Calculated properties

cubic scandium(III) fluoride | optB88-vdW | bulk elastic modulus: 94 GPa; vs experiment: bulk modulus 60 GPa (powder, high-pressure diffraction in silicone oil)
Cs2AgInCl6 double perovskite (Fm-3m), on the r2SCAN+rVV10 structure | HSE06 with spin-orbit coupling | calculated VBM–CBM gap: 2.35 eV
L21 Co₂TiAl | r2SCAN+D3 (remark: in its own antiferromagnetic order) | total magnetic moment per atom: 0.00 μ_B/atom; vs experiment: saturation moment per atom 0.175 μB (L2_1)
ZrSeS (P3m1) | HSE06+D3 | calculated VBM–CBM gap: 1.05 eV; vs experiment: ZrSeS (P-3m1): band gap 1.46 eV (single crystal, n-type, approximate)
pyrite-type silicon diphosphide | rev-vdW-DF2 | ΔEf: -0.16 eV atom⁻¹
orthorhombic palladium diselenide, r²SCAN-relaxed geometry | G0W0@PBE | calculated VBM–CBM gap: 0.75 eV; vs experiment: band gap 0.5 eV (layered pentagonal, optical transmission and reflection)
Zn₂Mo₃O₈ (P6₃mc) | SCAN | unit-cell parameter a: 5.755 angstrom | unit cell dimension c: 9.897 angstrom; vs experiment: a = 5.776 Å (synchrotron powder diffraction)
Mn3Si (Fm-3m) | vdW-DF-cx | ΔEf: -0.36 eV atom⁻¹; vs experiment: formation enthalpy -103 kJ/mol (298 K)
calcium zinc oxysulfide (CaZnOS) (P6₃mc) | PBEsol | calculated VBM–CBM gap: 2.76 eV; vs experiment: band gap 3.7 eV (hexagonal)
half-Heusler hafnium nickel stannide (F4̄3m) | HSEsol | bulk elastic modulus: 148 GPa
SrCd₂Sb₂ (P3̄m1), using the r2SCAN-rVV10 relaxed structure | G0W0@r2SCAN, plus r2SCAN's shift by spin-orbit coupling | calculated minimum vertical gap between the valence and conduction bands: 0.55 eV
zinc-blende aluminium antimonide, using the r2SCAN-rVV10 relaxed structure | an optimally tuned hybrid with spin-orbit coupling | calculated minimum vertical gap between the valence and conduction bands: 2.20 eV; vs experiment: smallest direct gap 2.3 eV
corrosive sublimate (HgCl₂) (Pnma) | MS2 | mean atomic volume: 28.9 A^3/atom; vs experiment: volume 27.37 Å³/atom (diffraction)
tetragonal CsAuI3 perovskite (I4/mmm) | PBE | mean atomic volume: 44.8 A^3/atom; vs experiment: volume 41.49 Å³/atom (297 K, diffraction)
CaC2-type lutetium dicarbide | r²SCAN | mean atomic volume: 12.8 A^3/atom
shandite Co₃Sn₂S₂ | r2SCAN, corrected for spin-orbit coupling | ΔEf: -0.28 eV atom⁻¹